| Formula | Symmetry | System | Method | Result | experiment |
|---|---|---|---|---|---|
| Ni5CoFe2 | No. 47 | +1.2% [001] uniaxial strain | DFT-PBEsol | lattice constant a 3.448 Å; cell length b 3.516 Å; lattice constant c 7.005 Å; calculated density 9.075 g/cm^3; mean NN distance 2.453 Å; minimum first-shell coordination distance d_min of Co 2.446 Å | - |
| Al2In4N3Sb3 | No. 156 | under 1 GPa | r2SCAN+rVV10 | lattice constant a 3.283 Å; lattice constant c 25.93 Å; calculated density 6.316 g/cm^3; mean NN distance 2.313 Å; minimum first-shell coordination distance d_min of In 2.085 Å; longest In bond length in the first coordination shell 2.258 Å | - |
| W2C | P-31m | -2% biaxial strain in the (11-20) plane | DFT-r2SCAN | lattice constant a 5.182 Å; lattice constant c 4.653 Å; calculated density 17.16 g/cm^3; mean NN distance 2.084 Å; minimum first-shell coordination distance d_min of C 2.076 Å; longest C bond length in the first coordination shell 2.126 Å | unstrained W2C (P-31m): a = 5.19, c = 4.724 Å (neutron powder diffraction); unstrained W2C (hexagonal): density 17.15 g/cm³ (X-ray) |
| CuAu-ordered CuInS2 | P-4m2 | -0.8% biaxial strain in the (001) plane | DFT-HSE06 | lattice constant a 3.913 Å; lattice constant c 5.578 Å; calculated density 4.715 g/cm^3; mean NN distance 2.370 Å; minimum first-shell coordination distance d_min of S 2.336 Å; longest S bond length in the first coordination shell 2.473 Å | unstrained CuInS2 (chalcopyrite, I-42d): density 4.71 g/cm³; unstrained CuInS2 (P-4m2): a = 3.932, c = 5.498 Å (single crystal, single-crystal X-ray diffraction) |
| Al2Co3 | No. 123 | +1.5% biaxial strain parallel to (001) | DFT-PBEsol | lattice constant a 2.842 Å; lattice constant c 13.91 Å; calculated density 6.819 g/cm^3; mean NN distance 2.439 Å; minimum first-shell coordination distance d_min of Al 2.449 Å; longest Al bond length in the first coordination shell 2.457 Å | - |
| PtSnHfSe6 | No. 146 | under 4 GPa | HSE06+D3 | lattice constant a 6.352 Å; lattice constant c 17.24 Å; calculated density 7.987 g/cm^3; mean NN distance 2.538 Å; minimum first-shell coordination distance d_min of Pt 2.504 Å; longest Pt bond length in the first coordination shell 2.507 Å | - |
| thortveitite-type indium disilicate | - | -1.5% biaxial strain parallel to (010) | DFT-HSE06 | lattice constant a 6.538 Å; cell length b 8.793 Å; lattice constant c 4.647 Å; calculated density 5.073 g/cm^3; mean NN distance 1.710 Å; minimum first-shell coordination distance d_min of Si 1.602 Å | In2Si2O7 (C2/m): a = 6.626, b = 8.604, c = 4.707 Å (single crystal, 300 K, single-crystal X-ray diffraction, on the paper's own axes); unstrained In2Si2O7 (C2/m): density 5112 kg/m³ |
| MnIn3Mg2S8 | No. 166 | - | DFT-r2SCAN | lattice constant a 7.582 Å; lattice constant c 18.33 Å; calculated density 3.846 g/cm^3; mean NN distance 2.489 Å | - |
| Hg4ZnSe4Te | Imm2 | - | DFT-r2SCAN | lattice constant a 4.345 Å; cell length b 4.371 Å; lattice constant c 30.93 Å; calculated density 7.412 g/cm^3; mean NN distance 2.643 Å; minimum first-shell coordination distance d_min of Hg 2.678 Å | - |
| In2CuAgNi2 | No. 156 | - | DFT-PBEsol | lattice constant a 4.336 Å; lattice constant c 5.462 Å; calculated density 9.680 g/cm^3; mean NN distance 2.606 Å | - |
| Ga3Co2Mg2 | No. 12 | -2% biaxial strain parallel to (001) | DFT-r2SCAN | lattice constant a 9.172 Å; cell length b 3.652 Å; lattice constant c 6.734 Å; calculated density 6.017 g/cm^3; mean NN distance 2.433 Å; minimum first-shell coordination distance d_min of Ga 2.313 Å | - |
| keatite (silica) | No. 96 | - | DFT-PBEsol | lattice constant a 7.535 Å; lattice constant c 9.093 Å; calculated density 2.319 g/cm^3; mean NN distance 1.615 Å; minimum first-shell coordination distance d_min of Si 1.612 Å; longest Si bond length in the first coordination shell 1.623 Å | a = 7.456, c = 8.604 Å (keatite, tetragonal); SiO2 (α-tridymite): density 2.27 g/cm³ (298 K) |
| ordered In0.2Al0.8P0.8Sb0.2 | No. 160 | +1% biaxial strain parallel to (0001) | DFT-HSE06 | lattice constant a 4.063 Å; lattice constant c 49.11 Å; calculated density 3.323 g/cm^3; mean NN distance 2.402 Å; minimum first-shell coordination distance d_min of Sb 2.573 Å; longest Sb bond length in the first coordination shell 2.800 Å | - |
| Al4Ga2P5As | No. 156 | - | DFT-PBEsol | lattice constant a 3.886 Å; lattice constant c 19.04 Å; calculated density 3.183 g/cm^3; mean NN distance 2.371 Å | - |
| SnTaTi2 | No. 131 | +2% biaxial strain parallel to (001) | DFT-r2SCAN | lattice constant a 5.337 Å; lattice constant c 5.217 Å; calculated density 8.838 g/cm^3; mean NN distance 2.714 Å; minimum first-shell coordination distance d_min of Ta 2.608 Å; longest Ta bond length in the first coordination shell 3.258 Å | - |
| Pb2CaB6O12 | R-3 | -1.5% biaxial strain in the (0001) plane | r2SCAN+rVV10 | lattice constant a 6.949 Å; lattice constant c 17.17 Å; calculated density 4.936 g/cm^3; mean NN distance 1.509 Å; minimum first-shell coordination distance d_min of B 1.328 Å; longest B bond length in the first coordination shell 1.397 Å | - |
| ordered Hg0.2Zn0.8S0.6Se0.4 | No. 44 | - | DFT-HSE06 | lattice constant a 3.973 Å; cell length b 3.973 Å; lattice constant c 28.31 Å; calculated density 5.324 g/cm^3; mean NN distance 2.413 Å; minimum first-shell coordination distance d_min of Zn 2.366 Å | - |
| lithium hexafluorogermanate (Li2GeF6) | No. 150 | - | DFT-r2SCAN | lattice constant a 8.370 Å; lattice constant c 4.568 Å; calculated density 3.604 g/cm^3; mean NN distance 1.837 Å | a = 8.41, c = 4.62 Å (diffraction) |
| Al2CuAgS4 | No. 121 | +1.5% biaxial strain parallel to (001) | DFT-HSE06 | lattice constant a 5.373 Å; lattice constant c 11.14 Å; calculated density 3.651 g/cm^3; mean NN distance 2.323 Å; minimum first-shell coordination distance d_min of Al 2.286 Å; longest Al bond length in the first coordination shell 2.286 Å | - |
| Sc3Ag3VSe8 | R-3m | - | DFT-PBEsol | lattice constant a 7.537 Å; lattice constant c 19.88 Å; calculated density 5.814 g/cm^3; mean NN distance 2.641 Å | - |
| Zn4Cd2Mg6Te3S9 | No. 6 | - | DFT-PBEsol | lattice constant a 7.025 Å; cell length b 4.078 Å; lattice constant c 20.25 Å; calculated density 3.755 g/cm^3; mean NN distance 2.449 Å; angle between the a and c axes of the conventional cell 96.33 degrees | - |
| BiAlS | No. 36 | -3% biaxial strain parallel to (001) | DFT-r2SCAN | lattice constant a 3.348 Å; cell length b 14.96 Å; lattice constant c 6.309 Å; calculated density 5.634 g/cm^3; mean NN distance 2.410 Å; minimum first-shell coordination distance d_min of Al 2.253 Å | - |
| Fe4WTa5 | No. 123 | under 3 GPa | DFT-r2SCAN | lattice constant a 3.094 Å; lattice constant c 15.41 Å; calculated density 14.77 g/cm^3; mean NN distance 2.666 Å; average distance from the Fe site to its 8 nearest neighbors 2.660 Å | - |
| CdGd3O | R-3m | -3% uniaxial strain along [0001] | DFT-PBEsol | lattice constant a 6.793 Å; lattice constant c 8.050 Å; calculated density 9.294 g/cm^3; mean NN distance 2.565 Å; minimum first-shell coordination distance d_min of Cd 3.323 Å; longest Cd bond length in the first coordination shell 3.397 Å | - |
| Al5Ag3 | No. 8 | - | DFT-r2SCAN | lattice constant a 17.91 Å; cell length b 2.922 Å; lattice constant c 5.017 Å; calculated density 5.826 g/cm^3; mean NN distance 2.743 Å; angle between the a and c axes of the conventional cell 95.38 degrees | - |
| Pt3ReY2Si4 | No. 115 | +1.5% biaxial strain parallel to (001) | DFT-r2SCAN | lattice constant a 4.232 Å; lattice constant c 9.689 Å; calculated density 10.16 g/cm^3; mean NN distance 2.579 Å; minimum first-shell coordination distance d_min of Re 2.449 Å; longest Re bond length in the first coordination shell 2.449 Å | - |
| barium dititanate (BaTi2O5) | No. 62 | +1.5% biaxial strain parallel to (100) | DFT-r2SCAN | lattice constant a 10.09 Å; cell length b 3.984 Å; lattice constant c 11.09 Å; calculated density 4.663 g/cm^3; mean NN distance 1.941 Å; minimum first-shell coordination distance d_min of O 1.746 Å | BaTi2O5 (Pnma): a = 10.238, b = 3.927, c = 10.928 Å (diffraction, on the paper's own axes); unstrained BaTi2O5 (monoclinic, C2): density 5.2 g/cm³ (single crystal) |
| BaCa2NP | P4/mmm | at 4.5 GPa | DFT-r2SCAN | lattice constant a 4.705 Å; calculated density 3.789 g/cm^3; mean NN distance 2.596 Å; minimum first-shell coordination distance d_min of Ca 2.353 Å; longest Ca bond length in the first coordination shell 2.353 Å; change in cell volume -6.704 % | - |
| Bi2InAu2 | No. 194 | under 6 GPa | DFT-r2SCAN | lattice constant a 4.632 Å; lattice constant c 13.22 Å; calculated density 12.52 g/cm^3; mean NN distance 2.808 Å; minimum first-shell coordination distance d_min of In 2.994 Å; longest In bond length in the first coordination shell 2.994 Å | - |
| NbHf2Se2Te4 | No. 156 | +3% biaxial strain parallel to (0001) | r2SCAN+D3(BJ) | lattice constant a 3.900 Å; lattice constant c 19.53 Å; calculated density 7.217 g/cm^3; mean NN distance 2.800 Å; minimum first-shell coordination distance d_min of Hf 2.698 Å; longest Hf bond length in the first coordination shell 2.865 Å | - |
| MnFeCoNi | Pmmm | at 3 GPa | DFT-PBEsol | lattice constant a 3.455 Å; cell length b 3.467 Å; lattice constant c 3.474 Å; calculated density 9.114 g/cm^3; mean NN distance 2.447 Å | - |
| Hf3Cr2C2N3 | R3m | - | DFT-PBEsol | lattice constant a 3.145 Å; lattice constant c 36.58 Å; calculated density 11.21 g/cm^3; mean NN distance 2.158 Å | - |